Computed values

| Compound | Symmetry | System | Method | Remark | Result | observed |
|---|---|---|---|---|---|---|
| NiZr3O | Cmcm | -0.5% uniaxial strain along [100] | r²SCAN | - | distance from Ni to its farthest first-shell neighbor 2.658 angstrom; average strain perpendicular to the loading direction 0.147 % | - |
| Al4GaInN2P4 | Cm | - | HSE | - | volume per atom 17.5 A^3/atom | - |
| Cd3Sn2Se2Te3 | R-3m | - | GGA-PBEsol | - | mean density of states in a window of roughly ±0.2 eV centred on E_F 0.214 states/eV per atom | - |
| Sn3Cd2CuO6 | P4mm | - | r2SCAN+rVV10 | - | mean density of states in a window of roughly ±0.4 eV centred on E_F 0.149 states/eV per atom | - |
| Sc6TeS4 | C2/m | - | HSE | - | enthalpy of formation -1.69 eV atom⁻¹ | - |
| InK2CsBr4 | I4/mmm | at 2 GPa | LDA | - | m_h* (harmonic average over directions) 0.393 m0 | - |
| Ti4CoRh | P4/mmm | - | SOGGA | - | mean density of states in a window of roughly ±0.2 eV centred on E_F 0.684 states/eV per atom | - |
| Au2BaSiS3Se | P1 | - | r²SCAN | doubtful: two programs disagree under PBEsol | lattice constant b 6.436 angstrom | - |
| CO2 | P42/mnm | at 0.5 GPa | HSE06+D3 | without LO-TO splitting | highest phonon wavenumber at q = 0 (without LO–TO splitting) 2433 cm^-1 | CO2 (alpha-CO2 (cubic), Pa-3): highest zone-centre phonon 2344 cm⁻¹ (film, 65 K, infrared transmission spectroscopy) |
| CO | Pnma | - | LMBJ | - | computed band gap E_g 8.79 eV | - |
| GaAgSeSO8 | C2/m | C2/m order with 100% unlike pairs | B1WC | - | strong-absorption onset (α = 10 μm⁻¹) 6.044 eV; R at 589 nm 7.392 %; index of refraction n for 589 nm light 1.747; optical constant k at λ = 589 nm 0.000; index of refraction n for 193 nm light 2.016; optical constant k at λ = 193 nm 0.187 | - |
| Re2Cr5 | I4/mmm | - | r²SCAN | - | mean density of states in a window of roughly ±0.2 eV centred on E_F 0.868 states/eV per atom | - |